First-principles data

When cubic Cs2AgBiCl6 (under biaxial strain of -1.6% in the (001) plane) is calculated with LDA, the computed lowest direct bandgap is 2.530 eV.
We ran GAM on ZnSb2Se (R3m, No. 160) and found that its computed lowest direct bandgap is 0.309 eV.
We ran DD-RSH-CAM on CaAg2GeS4 (I222, No. 23) (uniaxial [100] strain of +1.5%, laterally clamped) and found that its computed lowest direct bandgap is 2.410 eV.
When 2H-BaNiO3 (biaxially strained by +3% in the (0001) plane, cell otherwise fixed) is calculated with r2SCAN50, the computed lowest direct bandgap is 6.134 eV.
We ran LDA on Al6P5As (C222, No. 21) (at 3 GPa) and found that its computed lowest direct bandgap is 1.397 eV.
When PbCdBr2I2 (C2/m, No. 12) ([010], [001] shear strain component = +1.12%) is calculated with GW (G0W0 from HSE06), the computed lowest direct bandgap is 4.278 eV.
When Ag2InAlTe4 (I-4) is calculated with HSE12+SOC, the computed lowest direct bandgap is 1.513 eV.
We ran PBEsol on Cs4Na2Li2TeSe3 (Fmm2, No. 42) (at 1.5 GPa) and found that its computed lowest direct bandgap is 2.411 eV.
When CdPb4S5 (Immm, No. 71) (in the MgPb4S5 lattice) is calculated with HSE06, the computed lowest direct bandgap is 1.235 eV.
We ran TPSS on bismuthinite (Bi2S3) (Pnma) (+1.2% shear strain between [010] and [100]) (remark: doubtful: the k-points may have missed a band edge, or a crossing of bands) and found that its computed lowest direct bandgap is 1.565 eV. In experiments on Bi2S3 (Pnma), the smallest direct gap is 1.7 eV (electrodeposited film).
When Mg2CdZn2S5 (R3m) is calculated with HSE06, the computed lowest direct bandgap is 3.051 eV and the hole effective mass mh* harmonically averaged over directions is 0.639 m_e.
We ran LDA on CaAl2O4 (P2_1/m, No. 11) (under biaxial strain of -0.8% in the (001) plane) and found that its computed lowest direct bandgap is 5.088 eV.
We ran HISS on Pb5S2Se2Te (R3m, No. 160) and found that its computed lowest direct bandgap is 0.954 eV and its hole effective mass mh* harmonically averaged over directions is 0.142 m_e.
We ran HSE06 on B1 InN (remark: doubtful) and found that its computed lowest direct bandgap is 1.939 eV. When InN (P63mc) is measured, the band gap is 0.7 eV (300 K, direct).
We ran HSE06 on SrPb5Te6 (C2/m, No. 12) and found that its computed lowest direct bandgap is 1.573 eV.
When In3Al3PAs5 (P3m1, No. 156) is calculated with revTPSS, the computed lowest direct bandgap is 0.879 eV.
We ran HSE06 on Cu2O3 (Fdd2, No. 43) (in the Ag2O3 lattice) and found that its computed lowest direct bandgap is 1.134 eV.
We ran WC on Rb2Na2SeTe (P4mm, No. 99) and found that its computed lowest direct bandgap is 1.876 eV.
We ran SG4 on KRb2TlCl6 (R-3, No. 148) and found that its computed lowest direct bandgap is 2.671 eV.
We ran B3PW91 on GaBNAs (P-6m2, No. 187) (under biaxial strain of -1% in the (0001) plane) and found that its computed lowest direct bandgap is 1.058 eV.
We ran HSE06 on SiC2O4 (C2/c) and found that its computed lowest direct bandgap is 2.950 eV.
When MgS (P4_2/mnm, No. 136) is calculated with GW (G0W0 from r2SCAN), the computed lowest direct bandgap is 5.404 eV.
We ran HSE06 on ScAgCr2O8 (I-4m2, No. 119) (at 7.5 GPa) and found that its computed lowest direct bandgap is 1.687 eV.
We ran TASK on Fr2AsCl5 (I4mm, No. 107) (under biaxial strain of +1.5% in the (001) plane) and found that its computed lowest direct bandgap is 4.383 eV.
When Cs4Pt2S2TeSe (Cm, No. 8) (at 8 GPa) is calculated with HSE06, the computed lowest direct bandgap is 2.252 eV.
We ran HSE06 on Y3ScO6 (R-3, No. 148) (+2% uniaxial deformation along [11-20]) and found that its computed lowest direct bandgap is 6.182 eV.
We ran evGW0@r2SCAN on ScInW2O8 (P-3m1, No. 164) and found that its computed lowest direct bandgap is 7.142 eV.
We ran HSE06 on KCdAs (P4/nmm) and found that its computed lowest direct bandgap is 0.964 eV.
When Cs2SnCl2I2 (I4/mmm, No. 139) (under biaxial strain of -0.8% in the (100) plane) is calculated with r2SCAN+rVV10, the computed lowest direct bandgap is 1.747 eV. Measurements on unstrained Cs2SnCl2I2 (I4/mmm) find an optical gap of 2.62 eV.
We ran TASK on MgCd3HgTe5 (R3m) and found that its computed lowest direct bandgap is 1.120 eV.
We ran HSE06+D3 on As2Se3 (P-3m1, No. 164) (at 4 GPa) and found that its computed lowest direct bandgap is 0.657 eV. Experimentally, As2Se3 (phase not stated) at ambient pressure has a smallest direct gap of 2.2 eV (single crystal, optical absorption and photoconduction).
When SiF4 (I-43m, No. 217) (at 6 GPa) is calculated with PBEsol0, the computed lowest direct bandgap is 11.94 eV.